First-principles data

At the HSE12s level, Mg1 N2 Sr1 Zn1 (space group I4mm) shows a mean atomic volume of 16.1 A^3/atom.

According to DFT-PBEsol, As4 Si1 Sn1 Zn2 (space group I-42m) (remark: without LO-TO splitting) has a highest Γ-point phonon frequency of 401 cm^-1.

At the PET-OMAD-S (machine-learned potential) level, Sb2 Sc3 Se1 (space group Immm) (ε = -3.6% along [100], all other strain components zero) shows a strain energy of 12.64 meV per atom and a stress along the uniaxial loading direction (positive for tension) of -5.052 GPa.

At the HSEsol level, Ca1 O8 Te1 Zr2 (space group Cmmm) (+1.5% (001) biaxial strain) shows a calculated bandgap energy of 3.93 eV.

According to DD-RSH-CAM, ordered Sr0.25Ca0.75S (space group P4/mmm) has a calculated lowest direct bandgap of 4.063 eV.

At the r2SCAN+D3(BJ) level, fcc Ir (space group Fm-3m) (-2.25% uniaxial strain along [111], other dimensions held) shows a density of states within about 0.2 eV of the Fermi energy of 0.845 states/eV per atom, a mean magnitude of the group velocity on the Fermi surface of 8.418 10⁵ m/s, a polarization-averaged intraband plasma energy of 11.11 eV, an in-plane Drude plasma frequency of 11.11 eV, a bare c-axis plasma frequency ω_p,c of 11.10 eV and a direction-averaged ρλ of 3.668 10⁻¹⁶ Ω m². Experimentally, Ir (Fm-3m) has a product of resistivity and mean free path of 3.8 10⁻¹⁶ Ω m² (film, 295 K, by Fuchs' model, Fuchs-Sondheimer fit of resistivity against thickness).

At the r2SCAN+rVV10 level, Ga1 In3 N7 Sc3 (space group R3m) shows a calculated lowest direct bandgap of 1.805 eV.

At the DFT-HSE06 level, Au1 Li1 Pd2 Sc2 (space group Amm2) shows a density of states within about 0.2 eV of the Fermi energy of 0.532 states/eV per atom.

At the MACE-MPA-0 (machine-learned potential) level, Z-phase TaCrN shows a mean atomic volume of 11.2 A^3/atom.

According to DFT-r2SCAN, Co1 Ni1 Sc3 Zn1 (space group I4/mmm) has an isotropic shear modulus μ (Hill approximation) of 46.17 GPa, an aggregate Young's modulus Y (VRH) of 120.8 GPa, a ν_H of 0.308, a longitudinal wave velocity of the polycrystalline aggregate of 5.550 km/s, a transverse elastic wave velocity in the polycrystal of 2.923 km/s and an elastic-constant Debye temperature T_D of 383.9 K.

According to DFT (LDA), Ca1 O2 V1 (space group R-3m) (remark: not the ground state; doubtful) has a formation energy of -2.57 eV atom⁻¹.

According to r2SCAN+rVV10, Ga3 N6 Sc2 Y1 (space group P-3m1) has an average electron effective mass of 0.34 m0.